DFT results

Formula	Symmetry	System	Functional	Remark	Result	experiment
trigonal LaAuZnBi₂ intermetallic	P3m1	-	DFT-PBEsol	-	formation energy -0.4 eV/atom	-
tetragonal PdNiAu₆ intermetallic	I4/mmm	+2% biaxial (001) strain at constant perpendicular cell length	DFT (LDA)	-	density of states within about 0.2 eV of the Fermi level 0.511 states/eV per atom	-
monoclinic cesium indium selenide (CsInSe₂)	C2/c	-	SevenNet-l3i5+D3(BJ) (machine-learned potential)	-	volume 37 Å³/atom	-
trigonal S₄Te₄VW₃	P3m1	-	rVV10	-	calculated band gap 0.0 eV	-
trigonal Pb₃S₂Se₄Sn₃	P3̄m1	-	PET-OMat-S (machine-learned potential)	-	formation energy -0.5 eV/atom	-
rhombohedral SnAu intermetallic	R3̄m	-	DFT (LDA)	doubtful: it includes the strain energy of another functional's geometry	formation energy -0.1 eV/atom	SnAu (P63/mmc): formation enthalpy = -30.5 kJ/mol (at 273 K, by metal solution calorimetry)
trigonal Hf₄S₆Se₄Sn	P3m1	0.5 GPa	HSE06+D3	-	calculated smallest direct gap 2.106 eV; hole mass (harmonic mean over directions) 0.332 m_e	-
rhombohedral B₅Ga₂N₆P	R3m	-	DFT (r2SCAN)	-	density of states within about 0.4 eV of the Fermi level 0.031 states/eV per atom	-
tetragonal zirconium palladium indium phosphide (Zr₂Pd₂InP)	I4̄2d	-	DFT-PBEsol	-	median energy of the optical transitions 2.434 eV	-
rhombohedral CaHMgP	R3̄m	-	TPSS	-	hole mass (harmonic mean over directions) 0.453 m_e	-
hexagonal barium selenide (BaSe)	P6₃/mmc	-	DFT (r2SCAN)	-	volume 45 Å³/atom	BaSe (Fm-3m): volume = 35.94 Å³/atom (diffraction)
rhombohedral MgMn₄S₃Se₂	R3m	-	MACE-MPA-0 (machine-learned potential)	not the ground state	bulk modulus 41 GPa	-
NbVNi8	Pmmm	-	DFT-PBEsol	-	volume 11 Å³/atom	-
orthorhombic F	Fmmm	6 GPa	HSE06+D3	-	calculated smallest direct gap 5.268 eV	-
rhombohedral F₄HK₅	R3̄m	-	DFT-PBEsol	-	electron effective mass 0.54 m_e	-
monoclinic CMoSi₂WY₂	Cm	-	PET-OMAD-S (machine-learned potential)	-	shear modulus (Hill average) 66.28 GPa; Young's modulus (Hill average) 172.1 GPa; Poisson's ratio (Hill average) 0.298; longitudinal speed of sound in a polycrystal 5.629 km/s; transverse speed of sound in a polycrystal 3.017 km/s; elastic Debye temperature 389.1 K	-
tetragonal TiAu₄ intermetallic	I4/m	(001) in-plane biaxial strain of -2%	optPBE-vdW	-	volume 17 Å³/atom	-
orthorhombic Rh₃AgCu₂Al₂ intermetallic	Pmmm	-	rVV10	-	density of states within about 0.2 eV of the Fermi level 0.367 states/eV per atom	-
3R-MoSe2	R3m	-1% uniaxial strain along [0001]	HSE06+D3	-	calculated smallest direct gap 2.027 eV; hole mass (harmonic mean over directions) 0.844 m_e	MoSe2 (P63/mmc): hole mass = 0.6 m_e (monolayer, 80 K, micro-ARPES); unstrained MoSe2 (P63/mmc): smallest direct gap = 1.55 eV (single crystal, 300 K, A exciton transition energy, exciton binding not added, piezoreflectance)
monoclinic Hg₂OSeTl₄	P2/m	-	DFT (r2SCAN)	doubtful: it relaxed to a cell whose proportions differ from the given one's by over 8%	shear modulus (Hill average) 5.70 GPa; Young's modulus (Hill average) 15.26 GPa; Poisson's ratio (Hill average) 0.340; longitudinal speed of sound in a polycrystal 1.605 km/s; transverse speed of sound in a polycrystal 0.791 km/s; elastic Debye temperature 85.14 K	-
C12H14N4O2	P21/c	at 1.5 GPa	PET-OMat-S+D3(BJ) (machine-learned potential)	-	volume 8 Å³/atom	C12H14N4O2 (P21/c) at ambient pressure: volume = 9.33 Å³/atom (288 K, diffraction)
orthorhombic gallium tantalum oxide (GaTaO₄)	Immm	-	DFT-PBEsol	-	calculated band gap 2.1 eV	GaTaO4 (P2/c): band gap = 4.61 eV (powder, diffuse reflectance)
trigonal yttrium scandium sulfide (YSc₂S₃)	P3̄m1	-2% uniaxial strain parallel to [112̄0]	DFT (r2SCAN)	-	mean transverse strain 0.669 %	-
orthorhombic Ta₃NbW₂Ru₂ intermetallic	Pmm2	-	DFT (r2SCAN)	-	density of states within about 0.2 eV of the Fermi level 0.370 states/eV per atom	-